DFT results

Q: What does PBE+D3(BJ) give for MoReS2Se2 in P-6m2 (-1.6% (0001) biaxial strain)?
A: The V/N is 17.6 Å^3/atom.

Task: estimate the PBE+D3(BJ) result for dhcp aluminum (+3% (0001) biaxial strain).
Answer: V/N 16.4 Å^3/atom
In the lab, unstrained Al (Fm-3m) shows a volume of 16.60 Å³/atom (diffraction).

Q: What does PBEsol give for Mn2CoNiP2 in Pmn2_1 (+3% (001) biaxial strain)?
A: The V/N is 11.3 Å^3/atom.

Q: What does PET-MAD-S 1.6 (machine-learned potential) give for Sn3GePb2 in Imm2?
A: The V/N is 35.4 Å^3/atom.

Q: What does r2SCAN+SOC give for GaBi (gallium bismuthide) in R-3m?
A: The V/N is 26.9 Å^3/atom.

Task: estimate the AM05 result for 2H delafossite cuprous aluminate.
Answer: V/N 9.9 Å^3/atom
Measurements on it find a volume of 9.99 Å³/atom (diffraction).

Q: What does PBEsol give for PdPt2NiSi4 in Pm?
A: The V/N is 14.1 Å^3/atom.

Q: What does PET-OMat-S (machine-learned potential) give for Na9Sn4 in Cmcm?
A: The V/N is 28.9 Å^3/atom.
As measured, it has a volume of 28.99 Å³/atom (diffraction).

Q: What does PBEsol give for Cu2S in P43212 (-1% uniaxial strain along [110])?
A: The V/N is 14.1 Å^3/atom.
Experiment gives unstrained Cu2S (P43212) a volume of 15.02 Å³/atom (diffraction).

Task: estimate the PBE+D3(BJ) result for TaW3S8 in Pmm2 (P = 8 GPa).
Answer: V/N 16.0 Å^3/atom

Task: estimate the PBE result for Ti2VWSi8 in C222 (-3% (001) biaxial strain).
Answer: V/N 13.0 Å^3/atom

Task: estimate the rVV10 result for rhombohedral chromium trichloride in R-3 (uniaxial [11-20] strain of -0.75%).
Answer: V/N 22.2 Å^3/atom
When unstrained CrCl3 (P3212) is measured, the volume is 22.60 Å³/atom (diffraction).

Q: What does CHGNet 0.3.0+D3(BJ) (machine-learned potential) give for MgBe2P2 in P-3m1 (-2.4% uniaxial strain along [11-20])?
A: The V/N is 13.6 Å^3/atom.

Q: What does PET-OMat-S (machine-learned potential) give for Fe7Ni in C2/m?
A: The V/N is 11.5 Å^3/atom.

Task: estimate the CHGNet 0.3.0 (machine-learned potential) result for rock-salt zirconium mononitride in Fm-3m.
Answer: V/N 12.3 Å^3/atom
As measured, it has a volume of 11.99 Å³/atom (diffraction).

Q: What does GFN1-xTB (tight binding) give for ordered Si0.5Sn0.5 in P-3m1?
A: The V/N is 26.3 Å^3/atom.

Task: estimate the SevenNet-l3i5 (machine-learned potential) result for NaMgF3 in Pnma (+1.5% uniaxial strain along [100]).
Answer: V/N 11.8 Å^3/atom
Measurements on unstrained NaMgF3 (Pnma) find a volume of 11.15 Å³/atom (4 K, diffraction).

Task: estimate the r2SCAN result for IrPdNi2Si2Ge2 in Pm.
Answer: V/N 14.0 Å^3/atom

Q: What does rigid-ion Morse (force field) give for cubic perovskite STO (-1.6% (001) biaxial strain)?
A: The V/N is 11.9 Å^3/atom.
Experimentally, unstrained SrTiO3 (Pm-3m) has a volume of 11.91 Å³/atom (diffraction).

Task: estimate the PBEsol result for hexagonal tungsten bronze NaW3O9 in P6/mmm.
Answer: V/N 13.8 Å^3/atom

Task: estimate the PET-MAD-S 1.6 (machine-learned potential) result for Lu4PN3 in Pm-3m.
Answer: V/N 15.3 Å^3/atom

Q: What does PBEsol give for In2GaAlN4 in P3m1 (P3m1 order with 40% unlike pairs)?
A: The V/N is 13.1 Å^3/atom.

Q: What does r2SCAN give for Pt2CuAl6 in P-3m1?
A: The V/N is 16.7 Å^3/atom.

Q: What does PBEsol give for ZrTiVN3 in P3m1 (uniaxial [1-100] strain of -0.8%)?
A: The V/N is 9.8 Å^3/atom.

Task: estimate the PET-OMat-S (machine-learned potential) result for Li3SeS2 in P4/mmm (P = 15 GPa).
Answer: V/N 12.9 Å^3/atom

Q: What does PET-OMat-S (machine-learned potential) give for ordered In0.75Ga0.25Te0.875S0.125 in Amm2 (uniaxial [100] strain of +1%)?
A: The V/N is 31.9 Å^3/atom.

Q: What does MACE-MPA-0 (machine-learned potential) give for PdNiIn3 in P3m1 (+0.75% uniaxial strain along [11-20])?
A: The V/N is 19.5 Å^3/atom.

Q: What does PBEsol give for Ca2TiZrO6 in P4/mmm (at 8 GPa)?
A: The V/N is 12.1 Å^3/atom.

Task: estimate the PBE result for double perovskite Ba2ScNbO6 in Fm-3m.
Answer: V/N 14.3 Å^3/atom

Task: estimate the Stillinger-Weber (force field) result for Cd2HgTe3 in I-4m2.
Answer: V/N 33.9 Å^3/atom

Task: estimate the LDA result for Sn2CGe in P-4m2.
Answer: V/N 20.6 Å^3/atom

Task: estimate the BLYP result for ZrRuC in P-62m (+1.2% biaxial strain in the (11-20) plane).
Answer: V/N 13.6 Å^3/atom